Calculated properties

At the r²SCAN+rVV10 level, tetragonal Sr$_{3}$CoFe$_{2}$O$_{6}$ (strontium cobalt iron oxide) (P4/mmm) shows a total magnetic moment per atom of 0.80 Bohr magnetons per atom.
According to DFT (PBE), orthorhombic RuV$_{3}$O$_{8}$ (ruthenium vanadium oxide) (Cmmm) (uniaxial [001] strain of -0.5%) (remark: doubtful) has an a of 6.536 Å, a b-axis lattice constant of 6.585 Å, a c of 5.615 Å, a crystallographic density D$_{x}$ of 5.248 g/cc, an average nearest-neighbor distance ⟨d$_{NN}$⟩ of 1.921 Å and a minimum first-shell distance around O of 1.911 Å.
According to GFN1-xTB (tight binding), MgGa5P4 (R3m) (remark: without LO-TO splitting) has an ω$_{max}$(Γ) of 327 cm⁻¹.
According to DFT (PBEsol), AlB2-type ZrB2 (P6/mmm) has a density of states within about 0.2 eV of the Fermi energy of 0.105 states/eV per atom.
At the DFT (PBEsol) level, monoclinic Al$_{3}$AsPSb (Cm) (+4.5% biaxial (001) strain at constant perpendicular cell length) (remark: without LO-TO splitting) shows an ω$_{max}$(Γ) of 369 cm⁻¹.
At the PBE+D3(BJ) level, γ-AlHO$_{2}$ (Cmc2$_{1}$) (-0.8% (010) biaxial strain) shows an atomic volume of 7.9 Å^3/atom. As measured, unstrained AlHO2 (Cmc21) has a volume of 8.16 Å³/atom (diffraction).
At the DFT (PBEsol) level, W2HfSi6 (C2/m) shows a calculated band gap of 0.00 eV.
According to PBE+D3(BJ), monoclinic TiSn$_{3}$Se$_{8}$ (titanium tin selenide) (C2/m) (-1% (100) biaxial strain) (remark: doubtful) has a density of states within about 0.4 eV of the Fermi energy of 0.263 states/eV per atom.